Simulation summary

[r2SCAN+rVV10] Cs2PtIr2Te6 (P-31m): theoretical band gap = 0.88 eV
[r2SCAN+rVV10] Po5Te4I (I4/mmm): theoretical band gap = 0.00 eV
[r2SCAN] ilmenite-type LiTaO3 (R-3): theoretical band gap = 5.00 eV [lab value: LiTaO3 (R3c): band gap 4.7 eV]
[HSE06] hexagonal HfZr2O3 (P-62m): theoretical band gap = 0.26 eV
[HSE06] monoclinic ordered Zr0.5Ti0.5O2 (P2_1): theoretical band gap = 4.15 eV [lab value: Zr0.5Ti0.5O2 (alloy, Pbcn): band gap 3.65 eV (diffuse reflectance at room temperature)]
[HSE06] monoclinic CsGaP2 (P2_1): theoretical band gap = 2.46 eV
[r2SCAN] tetragonal Mg2Hg (P4/nmm): theoretical band gap = 0.00 eV [lab value: Mg2Hg (phase not stated): band gap 0 eV (a metal, no gap)]
[PBEsol] TiNiSi-type MnCoGe: theoretical band gap = 0.00 eV
[HSE06] BaGeF6 (R-3m): theoretical band gap = 8.58 eV
[HSE06] orthorhombic LaTa3O9 (Pmmm): theoretical band gap = 4.07 eV [lab value: LaTa3O9 (perovskite): band gap 3.87 eV]
[HSEsol] rhombohedral ZnFeSe2 (R3m): theoretical band gap = 2.54 eV
[HSE06] Ra3La(BO3)3 (R-3): theoretical band gap = 5.68 eV
[TASK] monoclinic CdSn2TeO8 (C2/c): theoretical band gap = 2.12 eV
[HSE06] rhombohedral Zn3TeO6 (R-3): theoretical band gap = 3.38 eV
[HSE06] triclinic CsInSb3As (P1): theoretical band gap = 1.63 eV
[HSE06] tetragonal SrBe11As2P6 (I-4m2): theoretical band gap = 1.11 eV